Simulation summary

Calculations on Sc3GaO (#221) with BEEF-vdW (remark: doubtful: it includes the strain energy of another functional's geometry) yield a formation energy of -1.52 eV per atom.
With PET-MAD-S 1.6 (machine-learned potential), we obtain for MnP-type ZrTe (Pnma) (+1.5% shear strain between [010] and [001]) an energy relative to the unstrained cell of 0.687 meV/atom and a shear stress of 0.570 GPa.
With BEEF-vdW, we obtain for EuAg2Ga2 (#139) a magnetic moment of 1.44 μB per atom.
With r2SCAN, we obtain for AgZn2GaO4 (#42) an onset of strong absorption (10 per μm) of 2.958 eV, a reflectance at 589 nm of 12.87 %, a refractive index at 589 nm of 2.073, an extinction coefficient at 589 nm of 0.271, a refractive index at 193 nm of 2.011 and an extinction coefficient at 193 nm of 0.584.
Calculations on Ir3Si (#140) ((110) biaxial strain, ε_∥ = -3%, ε_⊥ = 0) with PET-MAD-S 1.6 (machine-learned potential) yield an energy relative to the unstrained cell of 56.23 meV/atom and a mean in-plane stress, positive in tension of -23.84 GPa.
Calculations on Pt5Ni4 (#12) with BLYP yield a density of states within about 0.2 eV of the Fermi level of 1.543 states/eV per atom, a spin polarisation near the Fermi level of -45.93 % and a largest spin moment on one atom of 0.703 μB.
Calculations on Pd2CuSn (#225) (at 4 GPa) with r2SCAN+SOC yield a density of states within about 0.2 eV of the Fermi level of 0.355 states/eV per atom, a mean Fermi velocity of 9.860 10⁵ m/s and an enthalpy relative to the P4/mmm structure of -33.76 meV/atom.
Calculations on C2Cl4N3P (#63) with r2SCAN+D4 yield a volume of 19.4 Å³ per atom.
Calculations on GaSCl (#11) with r2SCAN+D3(BJ) yield a formation energy of -1.08 eV per atom.
With PBEsol, we obtain for Ba2MgS3 (#164) (remark: without LO-TO splitting) a highest zone-center phonon of 290 cm⁻¹.
Calculations on MnPtCoAl (F-43m) with r2SCAN+rVV10 yield a volume of 13.1 Å³ per atom.
With PBEsol, we obtain for Ti5Pt3Ni2Ge5 (#5) (at 5 GPa) a volume of 15.8 Å³ per atom.
Calculations on CoRu8 (#139) with PBEsol yield a formation energy of 0.13 eV per atom.
With r2SCAN+D3(BJ), we obtain for molybdenum phosphide (#187) ((11-20) biaxial strain, ε = -2%) a volume of 13.9 Å³ per atom. When unstrained MoP (P-6m2) is measured, the volume is 14.35 Å³/atom (diffraction).
With r2SCAN+D3(BJ)-ATM, we obtain for TiNb15 (#221) ((110) biaxial strain, ε = +1.6%) a volume of 17.9 Å³ per atom.
With r2SCAN, we obtain for Co2Rh4Ni5 (P-1) (remark: doubtful: it includes the strain energy of another functional's geometry) a formation energy of 0.03 eV per atom.
With PBEsol, we obtain for Ba3Y4O9 (#146) ((10-10) biaxial strain, ε = -1%) a volume of 16.5 Å³ per atom.
Calculations on Zr2CoPtCu2Al2 (#115) with HSE06 yield a calculated band gap of 0.00 eV.
With r2SCAN, we obtain for Ba2ZrPbO6 (#12) a mean distance from the Ba site to its 8 nearest neighbours of 2.927 Å.
Calculations on VMoNi8 (P4/m) (+1.6% uniaxial strain along [100], other dimensions held) with AM05 yield a density of states within about 0.2 eV of the Fermi level of 1.200 states/eV per atom.
With MACE-MPA-0 (machine-learned potential), we obtain for SnSi3Te8 (C2) a bulk modulus of 13 GPa.
Calculations on Ba2SnGeO6 (#123) ((001) biaxial strain, ε_∥ = +2.4%, ε_⊥ = 0) with PBEsol yield a density of states within about 0.2 eV of the Fermi level of 0.206 states/eV per atom, an energy relative to the unstrained cell of 15.56 meV/atom and a mean in-plane stress, positive in tension of 7.740 GPa.
Calculations on SbIn3S4Te2 (#8) (-1.6% uniaxial strain parallel to [001]) with HSE06 yield a lattice constant a of 13.15 Å, a lattice constant b of 7.627 Å, a lattice constant c of 8.143 Å, a density of 4.291 g/cm³, a mean distance to the nearest neighbour of 2.535 Å and a shortest distance from Te to its first shell of neighbours of 2.724 Å.
With r2SCAN, we obtain for GaB2As3 (#186) ((0001) biaxial strain, ε = -1%) a strain normal to the (0001) plane of 0.228 %.
Calculations on KCl2 (#12) with r2SCAN+D3(BJ) yield an elastic Debye temperature of 198.8 K.
With LAK, we obtain for Ta3Co5 (Cmmm) (-3.6% uniaxial strain along [010]) a calculated band gap of 0.00 eV.
Calculations on Mg2HfZrN4 (#10) with PBEsol yield a lowest optical phonon at the zone centre (negative if imaginary) of 109.0 cm⁻¹.
With HSE03, we obtain for CdSiN2 (#166) (lattice fixed to that of CdCN2) a calculated band gap of 0.00 eV.
With PBEsol, we obtain for Sn4SiGe3 (#160) (+1.5% uniaxial strain parallel to [0001]) a density of states within about 0.2 eV of the Fermi level of 0.141 states/eV per atom, an energy relative to the unstrained cell of 1.494 meV/atom and a uniaxial stress, positive in tension of 1.270 GPa.
With optPBE-vdW, we obtain for InSb4Te7 (P-3m1) a density of states within about 0.4 eV of the Fermi level of 0.281 states/eV per atom.
Calculations on AgCu (#166) (-1.5% uniaxial strain parallel to [0001]) with r2SCAN yield a lattice constant a of 2.790 Å, a lattice constant c of 12.90 Å, a density of 9.818 g/cm³, a mean distance to the nearest neighbour of 2.687 Å, a shortest distance from Ag to its first shell of neighbours of 2.687 Å and a longest distance from Ag to its first shell of neighbours of 2.790 Å. When unstrained AgCu (amorphous) is measured, the density is 9.75 g/cm³ (metallic glass).
With r2SCAN, we obtain for TiGa2 (#65) (lattice fixed to that of TiAl2) a density of states within about 0.2 eV of the Fermi level of 0.379 states/eV per atom.